| compound | space group | case | lab value | theory | remark | result |
|---|---|---|---|---|---|---|
| BeTe3 | P-421m | - | - | PET-OMat-S (machine-learned potential) | doubtful: it relaxed to a cell whose proportions differ from the given one's by over 8% | volume 31.3 Å3/atom |
| GeBrI | P3m1 | in the SnBrI lattice | - | PBE0@PBE | - | calculated Eg 3.33 eV |
| Co-Ni-Al compound CoNi7Al8 | Pmmm | - | - | GGA-PBE | - | formation enthalpy -0.65 eV per atom |
| magnesium iodide | R-3m | -1.6% (0001) biaxial strain | - | SevenNet-l3i5+D3(BJ) (machine-learned potential) | - | E_strain 3.214 meV per atom; average in-plane normal stress (+ tensile, − compressive) -0.983 GPa |
| Hf3TaTi2N6 | C2/m | - | - | PET-OMAD-S (machine-learned potential) | without LO-TO splitting | ω_max(Γ) 618 1/cm |
| LiNbO3 | P21/c | -1.5% uniaxial strain along [010] | - | PET-MAD-S 1.6 (machine-learned potential) | - | E_strain 0.765 meV per atom; longitudinal stress in uniaxial tension (+) or compression (−) -1.353 GPa |
| CaCO3 | Pnma | +1% uniaxial strain along [001] | - | GGA-PBE | doubtful | direction-averaged hole mass mh (harmonic mean) 2.829 m₀ |
| SiAl7 | P4/mmm | - | - | GGA-PBEsol | - | electronic DOS in a window of about ±0.2 eV centered on the Fermi energy 0.396 states/eV per atom |
| GeSiCSn | Pmm2 | - | - | GGA-PBE | - | electronic DOS in a window of about ±0.2 eV centered on the Fermi energy 0.299 states/eV per atom; average vF 7.896 10⁵ m/s |
| manganese chromium phosphide (MnCrP8) | C2 | - | - | GGA-PBEsol | - | mass density 4.027 g cm⁻³; mean nearest-neighbour distance 2.216 Å; a-axis lattice constant 5.121 Å; cell parameter along the b axis 10.58 Å; lattice parameter c 5.790 Å; interaxial angle β in the conventional cell 111.2 deg |
| antimony(III) oxide | P-42_1c | - | Sb2O3 (Fd-3m): volume 17.17 Å³/atom (diffraction) | MACE-MPA-0 (machine-learned potential) | - | volume 19.3 Å3/atom |
| ordered AlSe0.5S0.5 | P-6m2 | biaxially strained by +2.4% in the (0001) plane, cell otherwise fixed | - | PBE+D3(BJ) | - | calculated direct gap Eg,dir 1.935 eV |
| Hg5Se4Te | I-4m2 | - | - | PET-MAD-S 1.6 (machine-learned potential) | - | polycrystalline shear modulus in the Voigt-Reuss-Hill approximation 12.51 GPa; E_Hill 34.29 GPa; elastic constant C11 67.47 GPa; elastic constant C12 26.16 GPa; elastic constant C13 39.80 GPa; elastic constant C33 51.26 GPa |
| cubic SrZrO3 | Pm-3m | - | - | HSEsol | - | calculated direct gap Eg,dir 5.226 eV |
| Pd-Cu-Sn compound Pd3Cu3Sn2 | R-3m | in the Co3Cu3Sn2 lattice | - | GGA-PBEsol | - | calculated Eg 0.00 eV |
| CeTe | Fm-3m | -1.5% biaxial strain in the (001) plane | - | GGA-PBEsol | - | magnetization M 0.39 μB/atom |